Computed values

TM run on orthorhombic strontium pyroniobate (Sr₂Nb₂O₇) (space group Cmc2₁, #36), -2% uniaxial strain along [100] finished: calculated E_g^dir = 3.232 eV [measured: unstrained Sr2Nb2O7 (layered perovskite, Cmc21): band gap = 3.9 eV]
PBE0 run on orthorhombic Ag₂HgSnS₄ (space group Ama2, #40) finished: calculated E_g^dir = 1.339 eV [measured: Ag2HgSnS4 (wurtzite-stannite, Pmn21): band gap = 1.32 eV]
HSE06 run on SrLi6F8 (space group R-3) finished: calculated E_g^dir = 9.835 eV
WC run on Ge₂SeTe, free-standing 2D crystal, -1.5% biaxial strain in its plane finished: calculated E_g^dir = 0.591 eV
DSH run on orthorhombic molybdic oxide, +0.8% biaxial strain in the (100) plane finished: calculated E_g^dir = 5.029 eV [measured: MoO3 (orthorhombic alpha-MoO3, Pnma): smallest direct gap = 3.2 eV (nanostructure, diffuse reflectance spectroscopy)]
HSE06 run on rhombohedral In₆AlSb₇ (space group R3m, #160), +1.5% uniaxial strain along [1-100] finished: calculated E_g^dir = 0.410 eV
DD-r²SCANH run on orthorhombic carbon bisulfide (CS₂) (space group Cmce, #64), at 3 GPa finished: calculated E_g^dir = 3.912 eV
PBEsol+D3(BJ) run on tetragonal Li₅PSe (space group P4/mmm, #123), on the lattice of Li5PS finished: calculated E_g^dir = 2.022 eV